Calculated properties

## orthorhombic MgZn$_{2}$O$_{3}$ (space group Imm2), -1.2% axial strain in the [001] direction
vdW-DF2 results
volume: 12.9 Å³ per atom

## tetragonal bismuth (space group P4/nmm), at a pressure of 1.5 GPa
SCAN results
remark: doubtful
volume: 33.1 Å³ per atom
experiment: Bi (R-3m) at ambient pressure: volume 35.39 Å³/atom (diffraction)

## trigonal silicon dicarbide (space group P$\bar{3}$m1)
PBE results
volume: 9.3 Å³ per atom

## rhombohedral B$_{2}$NP (space group R3m), +2% equibiaxial strain in (0001)
LDA results
remark: without LO-TO splitting
highest zone-center phonon frequency: 995 cm⁻¹

## Ga2PAs (space group P3m1), +1.6% uniaxial strain along [0001]
LDA results
mean electron effective mass: 0.17 electron masses

## orthorhombic RhFeO$_{3}$ (space group Pnma)
PBE+U results
largest spin moment on one atom: 4.190 μB

## moissanite-6H (silicon carbide)
GFN1-xTB (tight binding) results
energy relative to the R3m structure: -0.89 meV/atom

## cubic nickel chloride (space group Fm$\bar{3}$m)
LDA results
remark: doubtful
density of states within about 0.2 eV of the Fermi level: 0.698 states/eV per atom
spin polarisation near the Fermi level: -88.49 %

## hexagonal MoSSe (space group P$\bar{6}$m2)
GFN1-xTB (tight binding) results
remark: doubtful: it relaxed to a cell whose proportions differ from the given one's by over 8%
shear modulus (Hill average): 23.45 GPa
Young's modulus (Hill average): 60.62 GPa
elastic constant C11: 137.1 GPa
elastic constant C12: 35.49 GPa
elastic constant C13: 9.47 GPa

## rhombohedral ordered CdS$_{0.2}$Se$_{0.8}$ (space group R3m)
LDA results
remark: without LO-TO splitting
highest zone-center phonon frequency: 282 cm⁻¹

## H4CuO2Cl2 (space group C2/m)
SevenNet-l3i5 (machine-learned potential) results
remark: not the ground state; doubtful: it relaxed to a cell whose proportions differ from the given one's by over 8%
volume: 14.6 Å³ per atom
experiment: H4CuO2Cl2 (Pmna): volume 12.57 Å³/atom (diffraction)

## CuAu-ordered InGaP2 (space group P-4m2)
PBE0 results
calculated smallest direct gap: 2.416 eV
experiment: InGaP2 (alloy, F-43m): band gap 1.9 eV (295 K)

## triclinic Re$_{3}$S$_{4}$Cl (space group P$\bar{1}$)
LDA results
hole mass (harmonic mean over directions): 0.752 m_e

## ilmenite cadmium metastannate (space group R$\bar{3}$)
GLLB-SC results
calculated smallest direct gap: 2.995 eV
experiment: band gap 3.07 eV (ilmenite)

## WTaS4 (space group P-3m1)
PBE+D3(BJ) results
volume: 18.1 Å³ per atom

## LaHg2 (space group P6/mmm), -3% biaxial strain in the (0001) plane, other dimensions held
AM05 results
calculated band gap: 0.00 eV